Simulation summary

DFT (PBEsol) run on Fe3Co3Mg2C2 (P4mm), +1% [110] uniaxial strain, lateral dimensions fixed finished: average DOS within approximately ±0.2 eV of the Fermi level = 0.733 states/eV per atom, degree of spin polarisation around EF = -69.32 %, largest atomic spin magnetic moment = 1.444 μB, strain energy Es = 1.213 meV atom⁻¹, uniaxial stress (+ tensile, − compressive) = 3.477 GPa
DFT (PBE) run on CuMnO2 (P4/mmm), under an applied pressure of 4.5 GPa finished: average DOS within approximately ±0.4 eV of the Fermi level = 0.407 states/eV per atom, largest atomic spin magnetic moment = 4.090 μB [experimental value: CuMnO2 (triclinic, magnetically ordered, P-1) at ambient pressure: ordered moment 3.05 μB (powder, for Mn, earlier neutron diffraction)]
DFT (PBE) run on Rb5CuSe3 (P-62m), +1% biaxial strain in the (11-20) plane finished: lattice parameter a = 9.156 Å, unit-cell parameter c = 5.241 Å, crystallographic density Dx = 3.205 g cm⁻³, ⟨dNN⟩ = 3.006 Å, d_min(Rb–first shell) = 3.362 Å, maximum distance from Rb to its first-shell neighbors = 3.566 Å
rSCAN run on TaWS4 (P-6m2) (remark: doubtful: it includes the strain energy of another functional's geometry) finished: E_f = -1.06 eV/atom